First-principles data

Crystal	Space group	System	Method	Remark	Result	observed
ordered TaZr0.25Ti0.75Si	C2/m	-	PBEsol	doubtful: it relaxed to a cell whose proportions differ from the given one's by over 8%	longitudinal speed of sound in a polycrystal 5.511 km/s; transverse speed of sound in a polycrystal 2.907 km/s; elastic Debye temperature 385.9 K	-
Ba1 Ni2 O7 Pb2	I4/mmm	-	r2SCAN	not the ground state; without LO-TO splitting	highest zone-center phonon frequency 645 cm⁻¹	-
Al1 K1 S2	R-3m	-	DD-r2SCANH	-	calculated band gap 4.45 eV	-
Nb2Pt	P4/nmm	-	HSEsol	-	volume 16.7 Å³ per atom	-
N3 Sc2 Ti1	Immm	-	rMS-RPBEl	-	formation energy -1.74 eV per atom	-
Mo8 Ta1	I4/mmm	shear strain of +0.75% between the [001] and [100] directions	r2SCAN	without LO-TO splitting	highest zone-center phonon frequency 279 cm⁻¹	-
Al1 Mo2 N4 Zr1	P3m1	-	r2SCAN	-	volume 12.4 Å³ per atom	-
Ge1 N4 Sc2 Zn1	I-4	(110) in-plane biaxial strain of +2.4%	PBEsol	-	volume 13.0 Å³ per atom	-
Nb1 V1 W1 Zr1	F-43m	-	MACE-MPA-0 (machine-learned potential)	-	shear modulus (Hill average) 16.32 GPa; Young's modulus (Hill average) 47.35 GPa; elastic constant C11 259.8 GPa; elastic constant C12 111.8 GPa; elastic constant C44 1.34 GPa; Poisson's ratio (Hill average) 0.451	-
Mn1 Rh1	Pm-3m	+2.4% (110) biaxial strain, out-of-plane dimension fixed	PBEsol	-	lowest optical phonon at the zone centre (negative if imaginary) 198.6 cm⁻¹	-
SnIrF6	R-3	-	PBEsol	without LO-TO splitting	highest zone-center phonon frequency 508 cm⁻¹	-
Ba1 O8 Ta2 Ti1	P-3m1	-	MS0	-	calculated band gap 3.58 eV	-
Ge2 Pt1 S4 Se2	Cm	-	r2SCAN+rVV10	-	hole mass (harmonic mean over directions) 0.542 m_e; highest zone-centre vibration of the computed cell 352.6 cm⁻¹; energy of mixing from Ge2PtS6 and Ge2PtSe6 in the C2/m structure 12.56 meV/atom	-
Ag2 S4 W1	I-42m	uniaxial [100] strain of +3%	LDA	-	volume 21.8 Å³ per atom	-
MgZnSe2	P3m1	-	LDA	-	volume 23.4 Å³ per atom	-
Nb4GaGeC2	P-6m2	-	HSE06	-	density of states within about 0.2 eV of the Fermi level 0.294 states/eV per atom	-
N3 Nb1 Ta2	Amm2	-	r2SCAN	-	volume 10.8 Å³ per atom	-
Mo1 O6 Rb1 Te1	P312	uniaxial [0001] strain of +1%	LDA	-	density of states within about 0.2 eV of the Fermi level 0.215 states/eV per atom	-
ordered Mg0.5Zn0.5Se0.5S0.5	I4_1md	-	LDA	doubtful: it includes the strain energy of another functional's geometry	formation energy -0.94 eV per atom	-
ordered Mg0.5Cd0.5Se	Cm	-	HISS	-	volume 27.3 Å³ per atom	-
Ge2 Mo1 Ti3	P-3m1	-	HSE06	doubtful: it includes the strain energy of another functional's geometry	formation energy -0.55 eV per atom	-
Cd4 La1 Y1	F-43m	-	LDA	-	formation energy -0.34 eV per atom	-
Pd1 Rh1 Y1 Zn1	F-43m	-	HSE06	-	calculated band gap 0.00 eV	-
Br2 I1 La1	Cmc2_1	-	HSE06+D3(BJ)	-	hole mass (harmonic mean over directions) 0.688 m_e; shear modulus (Hill average) 13.83 GPa; Young's modulus (Hill average) 35.09 GPa; highest zone-centre vibration of the computed cell 169.4 cm⁻¹; energy of mixing from LaI3 and LaBr3 in the Cmcm structure 12.52 meV/atom; Poisson's ratio (Hill average) 0.269	-
Ga2Al5As2Sb5	R3m	+1.2% uniaxial strain along [0001]	PET-OMat-S (machine-learned potential)	-	energy relative to the unstrained cell 1.196 meV/atom; uniaxial stress, positive in tension 1.145 GPa	-
In4 Sn1 Te7	P-3m1	-	rVV10	without LO-TO splitting	highest zone-center phonon frequency 136 cm⁻¹	-
Ag1 Ge1 Li1 O3	P2_12_12_1	-	PBEsol	-	mean electron effective mass 0.51 electron masses	-
ordered CsSn0.5Ge0.5FBr2	Pm	-	WC	-	volume 29.6 Å³ per atom	-
O3 Sr1 Ti1	R-3c	-	MACE-MPA-0 (machine-learned potential)	-	volume 12.2 Å³ per atom	O3 Sr1 Ti1 (Pm-3m): volume = 11.91 Å³/atom (diffraction)
Hf1 Mo1 N4 Zr2	Pmmm	-	PBEsol+DMFT	-	largest lasting moment of a d shell in the paramagnet 0.216 μB; largest instantaneous moment of a d shell 1.620 μB; mass enhancement of the quasiparticles 1.139	-
S2 Sn1	Fd-3m	-	PBEsol	-	bulk modulus 41 GPa	S2 Sn1 (P-3m1): bulk modulus = 27.9 GPa
Al1 Mo6 Ru1	Pm-3	-	vdW-DF-cx	-	volume 15.1 Å³ per atom	-